1. cubic MnCo<sub>15</sub> (space group #221): DFT-PBEsol average volume per atom 10.7 Å³/atom
2. tetragonal BaCdPt (space group #129): BLYP average volume per atom 29.0 Å³/atom
3. tetragonal TiTa<sub>2</sub>Cu (space group #99): PET-OMat-S (machine-learned potential) average volume per atom 16.4 Å³/atom
4. tetragonal Hf<sub>2</sub>VIn (space group #123): revTPSS average volume per atom 19.2 Å³/atom
5. Ru2Si2U (space group I4/mmm): MACE-MPA-0 (machine-learned potential) (remark: not the ground state) average volume per atom 16.6 Å³/atom; vs observed: volume = 16.30 Å³/atom (diffraction)
6. LaZn2GaAl (space group Imm2), at 4 GPa: DFT-PBEsol average volume per atom 18.3 Å³/atom
7. Pd2Co8Ni (space group C2/m): PET-OMat-S (machine-learned potential) average volume per atom 11.8 Å³/atom
8. rhombohedral IrPtGe<sub>2</sub>Si<sub>2</sub> (space group #166), (0001) biaxial strain, ε = +1.2%: DFT-r2SCAN average volume per atom 16.7 Å³/atom
9. Ca2LaPt2PdPb3 (space group Amm2): DFT-PBEsol average volume per atom 23.3 Å³/atom
10. dry ice (carbon dioxide): DFT (LDA) average volume per atom 12.4 Å³/atom; vs observed: volume = 14.82 Å³/atom (150 K, diffraction)
11. trigonal Mo<sub>2</sub>CrRuN<sub>4</sub> (space group #156), 9% unlike-species pairs, P3m1 ordering: DFT-r2SCAN average volume per atom 9.6 Å³/atom
12. SnGe6Se3S2Te2 (space group Imm2), at 1 GPa: PET-MAD-S 1.6 (machine-learned potential) average volume per atom 24.1 Å³/atom
13. CuInSn (space group P4mm), at 4 GPa: MACE-MPA-0 (machine-learned potential) average volume per atom 20.4 Å³/atom
14. Pt2NiAl3 (space group P-4m2): SevenNet-l3i5 (machine-learned potential) average volume per atom 17.3 Å³/atom
15. orthorhombic V<sub>2</sub>Pd<sub>3</sub>Au<sub>3</sub> (space group #69): DFT-HSE06 average volume per atom 16.2 Å³/atom
16. trigonal Hf<sub>3</sub>Ta<sub>2</sub>TiN<sub>6</sub> (space group #156): DFT-PBEsol average volume per atom 10.7 Å³/atom